We ran HSE06@PBE on Br₃Cl₃Cs₂Sn₂ (Amm2, #38) and found that its calculated band gap is 1.7 eV. Measurements on CsSnCl1.5Br1.5 (alloy, Pm-3m) find a band gap of 2.26 eV (diffuse reflectance).

We ran HSE06 on a 2D sheet of Al₂Cl₄CrMnO₄ (Fmm2, #42) (1 layer) and found that its calculated band gap is 1.9 eV.

We ran r2SCAN+D3(BJ) on a 2D sheet of BiLuOS₂ (P4/nmm, #129) (1 layer) and found that its calculated band gap is 1.0 eV.

When the (100) surface of Ga2AlPAs2 (I-4m2) (4.0 Å film) is calculated with r2SCAN, the calculated band gap is 2.0 eV.

We ran revPBE on the Co(111) surface (Fm-3m, #225) (12.0 Å film) and found that its calculated band gap is 0.0 eV. Measurements on bulk Co (A1, Fm-3m) find a band gap of 0 eV (metallic, no gap).

When the beta-Ge₃N₄(0001) surface (6.2 Å film) is calculated with HSE06@PBE, the calculated band gap is 2.1 eV.

We ran HSE06 on a sheet of In2ICl and found that its calculated band gap is 2.6 eV.

When the (001) surface of ZnBi2O6 (P42/mnm) (14.9 Å film) is calculated with WC, the calculated band gap is 0.0 eV. Measurements on ZnBi2O6 (P42/mnm) find a band gap of 1.8 eV (approximate, n-type conducting).

We ran SCAN on As₃In₄N (P-43m, #215) and found that its calculated band gap is 0.0 eV.

We ran r2SCAN on InLiTe₂ (P3m1, #156) and found that its calculated band gap is 0.4 eV. In experiments on InLiTe2 (chalcopyrite, I-42d), the band gap is 1.46 eV.

We ran HSE06@PBE on epsilon-InSe (P-6m2) and found that its calculated band gap is 0.9 eV. Measurements on InSe (P-6m2) find a band gap of 1.31 eV (4 K, near-band-edge photoluminescence peak).

We ran vdW-DF on a 2D sheet of GaInS₂ (R3m, #160) (2 layers) and found that its calculated band gap is 1.6 eV.

When chalcopyrite CuInSe2 (I-42d) is calculated with HSE06, the calculated band gap is 0.8 eV. In the lab, it shows a band gap of 1.02 eV (chalcopyrite).

When the fcc Pd(111) surface (11.4 Å film) is calculated with PBEsol, the calculated band gap is 0.0 eV. In experiments on bulk Pd (Fm-3m), the band gap is 0 eV (a metal, no gap).

When CaGeLi₂O₄ (I-42m, #121) is calculated with HSE06@PBE, the calculated band gap is 6.1 eV.

We ran HSE06 on GeHfO₈SiZr (I-4m2, #119) and found that its calculated band gap is 6.4 eV.

We ran revTPSS on wurtzite AlP (P63mc) and found that its calculated band gap is 2.0 eV. Experiment gives AlP (zincblende, F-43m) a band gap of 2.42 eV (300 K, indirect).

We ran HSE06+D3(BJ)-ATM on the (11-20) surface of Zn2SSe (P3m1) (5.9 Å film) and found that its calculated band gap is 3.4 eV.

When a slab model of the (110) surface of HgTe (about 14 Å thick, with Se for the outermost Te) is calculated with HSE06@PBE, the calculated band gap is 0.5 eV.

When the (010) surface of SiGeO4 (Cmmm) (9.3 Å film) is calculated with HSE06@PBE, the calculated band gap is 3.6 eV.

We ran r2SCAN on the zincblende AsGa(110) surface (12.1 Å film) and found that its calculated band gap is 1.2 eV. In the lab, bulk AsGa (F-43m) shows a band gap of 1.42 eV (298 K, direct).

We ran PBE0@PBE on the (010) surface of Al3AsSb2 (Imm2) (12.7 Å film) and found that its calculated band gap is 1.8 eV.

When Ba₈HfO₁₂Zr (R-3, #148) is calculated with PBEsol, the calculated band gap is 3.1 eV.

When the Al₂GaNP₂(100) surface (Imm2, #44) (9.0 Å film) is calculated with PBE0@PBE, the calculated band gap is 2.3 eV.